{"compound": "LiSrP", "space_group": "P-6m2", "system": "(11-20) surface plane, 8.5-Å-thick slab", "method": "HISS", "calculated bandgap energy [eV]": 1.18}
{"compound": "AuSn2", "space_group": "C2/c", "method": "PBEsol", "calculated bandgap energy [eV]": 0.00, "experiment": "AuSn2 (Pbca): band gap = 0 eV (a metal, no gap)"}
{"compound": "Sr2IrO3", "space_group": "Immm", "system": "(100) surface plane, 5.5-Å-thick slab", "method": "HSEsol", "calculated bandgap energy [eV]": 0.00}
{"compound": "CoNiAs", "space_group": "F-43m", "method": "HSE03", "calculated bandgap energy [eV]": 0.00}
{"compound": "Sc2Rh6B", "space_group": "Fm-3m", "method": "HSE06", "calculated bandgap energy [eV]": 0.00}
{"compound": "Nb8Rh", "space_group": "I4/mmm", "system": "(110) surface plane, 6.8-Å-thick slab", "method": "HSE06", "calculated bandgap energy [eV]": 0.00}
{"compound": "CdSiSb2", "system": "film, in (110) orientation,, ca. 9 Å thick, in the ordered crystal's own setting, outermost Sb sites occupied by P", "method": "HISS", "calculated bandgap energy [eV]": 1.14}
{"compound": "Hf3TiIn", "space_group": "Cmcm", "method": "HISS", "calculated bandgap energy [eV]": 0.00}
{"compound": "InGaPSb", "space_group": "Pmm2", "system": "(100) surface plane, 10.5-Å-thick slab", "method": "sX-LDA", "calculated bandgap energy [eV]": 0.64}
{"compound": "SrCuGa2Al", "space_group": "I-4m2", "system": "(100) surface plane, 4.2-Å-thick slab", "method": "HSE06", "calculated bandgap energy [eV]": 0.00}
{"compound": "PbCd3Se3S", "space_group": "Cm", "method": "HSE06", "calculated bandgap energy [eV]": 1.78}
{"compound": "MgTaPt2", "space_group": "P4/mmm", "system": "(110) surface plane, 6.1-Å-thick slab", "method": "r2SCAN", "calculated bandgap energy [eV]": 0.00}
{"compound": "Na2AgBi3ZrS8", "space_group": "C2/m", "method": "r2SCAN", "calculated bandgap energy [eV]": 1.34}
{"compound": "MoCo3Al2", "space_group": "P4/mmm", "system": "(110) surface plane, 3.9-Å-thick slab", "method": "PBEsol+SOC", "calculated bandgap energy [eV]": 0.00}
{"compound": "Sc2HfPd3Ge3", "space_group": "Amm2", "method": "HSE06", "calculated bandgap energy [eV]": 0.00}
{"compound": "Ba5Sb4", "space_group": "Cmce", "method": "sX-LDA", "calculated bandgap energy [eV]": 0.50}
{"compound": "SrTiN2", "space_group": "P4/nmm", "system": "(100) surface plane, 17.3-Å-thick slab", "method": "HSE06", "calculated bandgap energy [eV]": 2.26, "experiment": "bulk SrTiN2 (P4/nmm): band gap = 1.63 eV (polycrystal, optical absorption edge)"}
{"compound": "NbRuP", "space_group": "Pnma", "system": "(010) surface plane, 3.7-Å-thick slab", "method": "HSE06", "calculated bandgap energy [eV]": 0.00}
{"compound": "CaPdCuGa", "space_group": "R3m", "system": "(11-20) surface plane, 17.1-Å-thick slab", "method": "r2SCAN+SOC", "calculated bandgap energy [eV]": 0.00}
{"compound": "VRuRhZn", "space_group": "F-43m", "system": "(110) surface plane, 4.2-Å-thick slab", "method": "r2SCAN+SOC", "calculated bandgap energy [eV]": 0.00}
{"compound": "IrPdNi4Ge4Si2", "space_group": "I4mm", "method": "HSE06", "calculated bandgap energy [eV]": 0.00}
{"compound": "BaCa2Sn", "space_group": "Cmcm", "system": "(001) surface, 18.0 Å film", "method": "r2SCAN", "calculated bandgap energy [eV]": 0.00}
{"compound": "ReSeTe", "space_group": "F-43m", "system": "(001) surface, 10.2 Å film", "method": "HSE06", "calculated bandgap energy [eV]": 0.00}
{"compound": "TlSe-type thallium indium ditelluride", "system": "(101) surface plane, 10.8-Å-thick slab", "method": "HSE06", "calculated bandgap energy [eV]": 1.10, "experiment": "bulk TlInTe2 (I4/mcm): band gap = 0.86 eV (indirect)"}
{"compound": "SnGe2C4Si", "space_group": "I-4", "method": "GFN1-xTB (tight binding)", "calculated bandgap energy [eV]": 2.19}
{"compound": "β-tungsten", "system": "(110) surface plane, 11.6-Å-thick slab", "method": "HSE03", "calculated bandgap energy [eV]": 0.00, "experiment": "bulk W (β, Pm-3n): band gap = 0 eV (a metal, no gap)"}
{"compound": "FeZn2", "space_group": "I41/amd", "system": "(001) surface plane, 16.3-Å-thick slab", "method": "HSEsol", "calculated bandgap energy [eV]": 0.00}
{"compound": "Ca2ZnO3", "space_group": "Cmc21", "system": "(110) surface plane, 11.2-Å-thick slab", "method": "HSE06", "remark": "doubtful: the cells may differ in a second way, such as a distortion that only some of them made, so their differences needn't come from the stated change", "calculated bandgap energy [eV]": 3.08}
{"compound": "ScRuIn", "space_group": "I4mm", "method": "HISS", "calculated bandgap energy [eV]": 0.95}
{"compound": "LaYAgCu", "system": "film, in (110) orientation,, thickness ≈ 8 Å, Cd substituted for the outermost Ag", "method": "HSE06", "calculated bandgap energy [eV]": 0.00}
{"compound": "InAl3Sb3As", "space_group": "P1", "method": "r2SCAN", "calculated bandgap energy [eV]": 1.08}
{"compound": "V3Mo8", "space_group": "C2/m", "system": "(100) surface plane, 9.4-Å-thick slab", "method": "HSE06", "calculated bandgap energy [eV]": 0.00}